Calculated properties

When Nb6PtPd [P4/mmm] (on the lattice of V6PtPd) is calculated with WC, the theoretical band gap is 0.0 eV.

When CuBiSCl2 [Cmcm] (+1% uniaxial strain along [100]) is calculated with PBE+D3(BJ), the theoretical band gap is 0.6 eV. As measured, unstrained CuBiSCl2 (Cmcm) has a band gap of 1.44 eV (polycrystal, optical transmission).

When Hf3TiCN3 [P4mm] (-2% biaxial strain in the (110) plane) is calculated with rev-vdW-DF2, the theoretical band gap is 0.0 eV.

When ordered Na0.75Li0.25S [P-3m1] (-2.4% biaxial strain in the (0001) plane) is calculated with HSE06@PBE, the theoretical band gap is 2.3 eV.

We ran mBJ on InAlN2 [P3m1] and found that its theoretical band gap is 1.8 eV. As measured, Al0.5In0.5N (alloy, wurtzite, P63mc) has an optical gap of 2.56 eV (film, sputtered on sapphire, degenerate n-type 10^20-10^21 cm-3, Burstein-Moss shifted).

We ran PBE on NbW2Mo3 [C2/m] (-0.8% biaxial strain in the (001) plane) and found that its theoretical band gap is 0.0 eV.

When BiIn3Se2Te4 [Imm2] is calculated with PBEsol, the theoretical band gap is 0.0 eV.

We ran PBE0@PBE on InAl2N3 [Cm] (-2.4% biaxial strain in the (010) plane) and found that its theoretical band gap is 3.8 eV.

When R8 Si [R-3] (+1% uniaxial strain along [0001], other dimensions held) is calculated with WC, the theoretical band gap is 0.0 eV. As measured, unstrained Si (phase not stated) has a band gap of 1.12 eV (near room temperature).

When W3SnS6Se2 [Pm] (+3% biaxial strain in the (001) plane) is calculated with GFN1-xTB (tight binding), the theoretical band gap is 0.0 eV.

When ZnSnO2 [P4mm] is calculated with PBE+D3(BJ), the theoretical band gap is 1.5 eV.

When Mg2LaSbO6 [R-3] is calculated with HSE06@PBE, the theoretical band gap is 5.2 eV.